Simulation summary

Ge2Sc2Se5 (P-3m1)
functional: HSE06 hybrid DFT
calculated smallest direct gap: 1.200 eV

TiGeO4 (P21/c)
functional: HSE06 hybrid DFT
calculated smallest direct gap: 3.220 eV

HfNI (R-3m), sheet, 2 layers
functional: HSE03
calculated smallest direct gap: 2.736 eV

LaSO (Cmce), (110) facet, slab thickness = 8.0 Å
functional: HSE06@PBE
calculated smallest direct gap: 3.161 eV

LaYO3 (P3m1)
functional: r2SCAN meta-GGA
calculated smallest direct gap: 4.895 eV

ordered ThSe0.5S2.5 (Pm)
functional: HSEsol
calculated smallest direct gap: 2.689 eV

4H-SiC (P63mc), (10-10) surface, 10.7 Å film, hydrogen-capped
functional: PBE0@PBE
calculated smallest direct gap: 4.225 eV
observed: bulk SiC (cubic, F-43m): smallest direct gap 6.0 eV (300 K)

InTe (P6_3/mmc)
functional: HSE06@PBE
calculated smallest direct gap: 0.843 eV
observed: InTe (P63/mmc): band gap 1.8 eV (film, 2 layers, scanning tunnelling spectroscopy)

zinc-blende GaN (F-43m), (110) surface, 7.9 Å film
functional: PBE0@PBE
calculated smallest direct gap: 3.534 eV
observed: bulk GaN (zincblende, F-43m): band gap 3.3 eV (0 K)

Al3PAs2 (P3m1), (11-20) surface, 10.0 Å film
functional: HSEsol
calculated smallest direct gap: 1.685 eV

Sb2SSeTe (R3m), nanosheet, 1L
functional: PBE+D3(BJ)
calculated smallest direct gap: 1.112 eV

rock-salt NaBr (Fm-3m), (110) surface, 10.6 Å film
functional: HSE06 hybrid DFT
calculated smallest direct gap: 4.723 eV
observed: bulk NaBr (NaCl structure, Fm-3m): band gap 7.5 eV

ordered WS1.5Te0.5 (Pmn2_1)
functional: DFT-LDA
calculated smallest direct gap: 1.138 eV

LuF3 (P-3m1), (10-10) surface, 10.1 Å film
functional: HSE06@PBE
calculated smallest direct gap: 9.275 eV

beta-InSe (P6_3/mmc), nanosheet, layer count 2
functional: HSE06@PBE
calculated smallest direct gap: 1.781 eV
observed: InSe (P63/mmc): band gap 1.34 eV (as the energy of the lowest free exciton, at 17 K, by optical absorption, on a single crystal)

ordered Si0.5Ge0.5O2 (Cmmm), (010) facet, slab thickness = 15.5 Å
functional: HSE06@PBE
calculated smallest direct gap: 3.890 eV

gray tin (Sn), (311) facet, d_slab = 11.8 Å, hydrogen termination
functional: DFT (PBEsol)
calculated smallest direct gap: 0.538 eV
observed: bulk Sn (Fd-3m): band gap 0 eV (at an unstated temperature)

Sr2TiSnO6 (I4/m), (100) facet, slab thickness = 8.5 Å
functional: DFT (PBEsol)
calculated smallest direct gap: 2.363 eV

LiOH (P4/nmm)
functional: HSE06@PBE
calculated smallest direct gap: 6.185 eV

W2MoS5Te (Cm), sheet, 1 layer
functional: PBE+D3(BJ)
calculated smallest direct gap: 1.745 eV

HfSSe (P3m1), nanosheet, layer count 2
functional: HSE06@PBE
calculated smallest direct gap: 2.538 eV

AgP2SbSe6 (C2)
functional: PBE+D3(BJ)
calculated smallest direct gap: 0.897 eV

zinc-blende CdTe (F-43m), (110) surface, 7.0 Å film
functional: r2SCAN+D4
calculated smallest direct gap: 1.917 eV
observed: bulk CdTe (F-43m): band gap 1.56 eV (bulk)

Sc2Te3 (R-3m), sheet, 1 layer
functional: DFT (PBE)
calculated smallest direct gap: 1.009 eV

InGaAlN3 (P21), (100) surface, 9.8 Å film
functional: DFT (PBEsol)
calculated smallest direct gap: 1.425 eV

YScIn2N4 (C2/m), (010) facet, slab thickness = 6.7 Å
functional: DFT (PBEsol)
calculated smallest direct gap: 0.305 eV

hexagonal Rb3As, (0001) facet, slab thickness = 5.4 Å
functional: r2SCAN meta-GGA
calculated smallest direct gap: 0.508 eV

MoSeS (Pm), sheet, 1 layer
functional: PBE+D3(BJ)
calculated smallest direct gap: 1.588 eV

HfSiO4 (F-43m), (110) facet, slab thickness = 5.8 Å
functional: PBE0@PBE
calculated smallest direct gap: 3.479 eV

ordered InAs0.5Sb0.5 (P3m1), (11-20) facet, slab thickness = 6.8 Å
functional: HSE06 hybrid DFT
calculated smallest direct gap: 1.597 eV
observed: InAs0.5Sb0.5 (alloy, zinc blende, F-43m): band gap 0.11 eV (film, 5 K, magneto-infrared transmission)

ordered Mg0.5Zn0.5O (R-3m)
functional: PBE0@PBE
calculated smallest direct gap: 5.563 eV
observed: Mg0.5Zn0.5O (alloy, P63mc): band gap 4.5 eV (film)

MgS (P6_3mc), (10-10) facet, slab thickness = 3.5 Å
functional: PBE0@PBE
calculated smallest direct gap: 5.357 eV